Calculated properties

TaHf2S5Te [#156], (0001) biaxial strain, ε = -0.8% by rVV10 => atomic volume 23 A^3/atom
C18H4F4N4S4 [#2], P = 4.5 GPa by r2SCAN+rVV10 => atomic volume 10 A^3/atom; vs expt.: C18H4F4N4S4 (P-1) at ambient pressure: volume 12.15 Å³/atom (93 K, diffraction)
AlCuF4 [#215], P = 2 GPa by SevenNet-l3i5 (machine-learned potential) => atomic volume 14 A^3/atom
Sn6CoPd [#148] by MACE-MPA-0 (machine-learned potential) => atomic volume 24 A^3/atom
TaIrGe [F-43m] by DFT-PBEsol => atomic volume 18 A^3/atom
CH4 [#217] by optB88-vdW => atomic volume 9 A^3/atom
Mg5Ba2Si3 [#99] by DFT-PBEsol => atomic volume 25 A^3/atom
V2CrCN2 [#139] by PET-OMat-S (machine-learned potential) (remark: not the ground state) => atomic volume 9 A^3/atom
AuC4P3 [#46] by r2SCAN+D3(BJ) => atomic volume 19 A^3/atom
K3MnCl5 [I4/mcm] by DFT-PBEsol => atomic volume 27 A^3/atom
Pb2HfCaO6 [#216] by DFT-PBEsol => atomic volume 14 A^3/atom
MoW6 [C2/m], at 3 GPa by GFN1-xTB (tight binding) => atomic volume 17 A^3/atom
Mn2Ir [C2/m], at 9 GPa by MACE-MPA-0 (machine-learned potential) => atomic volume 12 A^3/atom
ZrYSbO6 [#149] by DFT-PBEsol => atomic volume 13 A^3/atom
ZrHf3S5Te3 [#156], (0001) biaxial strain, ε = +1.6% by rev-vdW-DF2 => atomic volume 26 A^3/atom
Rh5Co [P-3m1] by MACE-MPA-0 (machine-learned potential) => atomic volume 14 A^3/atom
Na2Sb2SeS3 [#12] by DFT-r2SCAN => atomic volume 24 A^3/atom
half-Heusler CoTiAs [#216] by DFT (LDA) => atomic volume 14 A^3/atom
LaSrNaBr6 [#143] by PET-MAD-S 1.6 (machine-learned potential) => atomic volume 29 A^3/atom
C6H6Br2N2O [#2] by HSE06+D3 => atomic volume 12 A^3/atom
Ir3Ta [#139] by DFT-r2SCAN => atomic volume 15 A^3/atom; vs expt.: Ir3Ta (Pm-3m): volume 14.70 Å³/atom (diffraction)
Ni4HfMg [#216], (001) biaxial strain, ε = -2.4% by PET-MAD-S 1.6 (machine-learned potential) => atomic volume 13 A^3/atom
BeCN2 [#122] by mBEEF => atomic volume 10 A^3/atom
Zn2CaO3 [#71] by MACE-MPA-0 (machine-learned potential) => atomic volume 12 A^3/atom
NiPtIr2 [#123] by DFT-HSE06 => atomic volume 13 A^3/atom
Sn3Cu7Ni2 [#156] by DFT-PBEsol => atomic volume 13 A^3/atom
PtCePO [#129], P = 4 GPa by SCAN+rVV10 => atomic volume 15 A^3/atom
B-Ta2O5 by WC => atomic volume 12 A^3/atom; vs expt.: Ta2O5 (Pmmm): volume 12.73 Å³/atom (diffraction)
Nb2TaBa4LiO12 [#139] by MACE-MPA-0 (machine-learned potential) => atomic volume 14 A^3/atom
C8H8OSe2 [P-1], at 2 GPa by r2SCAN+D3(BJ) => atomic volume 10 A^3/atom
CuRhMg2O6 [#146] by DFT-PBEsol => atomic volume 10 A^3/atom
In3Ga3NP4As [P1], +0.75% biaxial strain in the (010) plane by r2SCAN+D4 => atomic volume 21 A^3/atom